Computed values

Ag3Ga (Pm-3m, #221), biaxially strained by -1.6% in the (111) plane; WC+SOC; computed band gap: 0.00 eV
Mg5CdS3Se3 (Pmm2, #25); HSE06; computed band gap: 2.00 eV
HfSnSe2Te2 (P-3m1, #164), -1.2% [0001] uniaxial strain; LDA; computed band gap: 0.00 eV
cristobalite-type PNO (I2_12_12_1, #24), biaxially strained by -1% in the (010) plane; HSE06; computed band gap: 6.80 eV
Ba4Cd2BiAs3 (Cm); PBE0; computed band gap: 1.14 eV
RbWF6 (R-3); GGA-PBEsol (remark: doubtful: the cells may be in different spin or electronic states, so their differences needn't come from the stated change); computed band gap: 0.00 eV
TiCu2Ni2 (I4/mmm), on the lattice of TiCu2Al2; GGA-PBEsol; computed band gap: 0.00 eV
zirconia (C2/m, #12), constrained to the TiO2 lattice; RS-DDH; computed band gap: 6.30 eV; vs experimental value: unstrained ZrO2 (phase not stated): band gap = 6.0 eV (298 K)
Ga2AlBP4 (P3m1), +1.5% biaxial strain in the (10-10) plane; DSH; computed band gap: 1.39 eV
MgCdO2 (I-42d, #122); TPSSh; computed band gap: 2.06 eV
CdIn2SiAs3P (Cm); mBEEF; computed band gap: 0.87 eV
MgZn3O4 (Cmmm, #65), -2.4% [100] uniaxial strain; r²SCAN; computed band gap: 2.02 eV; vs experimental value: Mg0.25Zn0.75O (alloy, wurtzite, P63mc): band gap = 3.8 eV (film, 300 K, optical absorption)
In2AgSn2 (P3m1); HSE06; computed band gap: 0.00 eV
Na3H2At (I4/mmm, #139), biaxially strained by -1% in the (001) plane; HSE06; computed band gap: 4.28 eV
Ru2CuNi (Pmm2, #25); HSE12s+SOC; computed band gap: 0.00 eV
CaInSCl (R3m); HSE06; computed band gap: 2.94 eV
FrMnBr2Cl (Cmcm); DD-PBE0 (remark: not the ground state); computed band gap: 5.39 eV
Ga3AlP2As2 (R3m, #160), biaxially strained by +2% in the (11-20) plane; r²SCAN+D3(BJ)-ATM; computed band gap: 1.34 eV
gallium(III) telluride (Imm2, #44); LDA (remark: doubtful: the gap is so narrow that the bands may be crossed or inverted); computed band gap: 0.06 eV; vs experimental value: Ga2Te3 (F-43m): band gap = 1.1 eV (298 K)
Sn2STe (Pmn2_1, #31), constrained to the Ge2STe lattice; TASK; computed band gap: 0.20 eV
1T-vanadium ditelluride (P-3m1, #164), ε_biax = -4.5% in the (0001) plane, all other strains zero; HSE06+D3(BJ); computed band gap: 0.00 eV
Sb2SnSe5 (P1, #1), ε_biax = -2.4% in the (001) plane, all other strains zero; rVV10; computed band gap: 0.78 eV
Cs2Cd2SSe2 (C2/m, #12), biaxially strained by -2% in the (100) plane; HSE06; computed band gap: 2.33 eV
MgZnO2 (P4/mmm, #123), ε = +3% along [110], all other strain components zero; r²SCAN+D3(BJ); computed band gap: 2.09 eV; vs experimental value: Mg0.5Zn0.5O (alloy): band gap = 4.5 eV (film, metastable solid solution)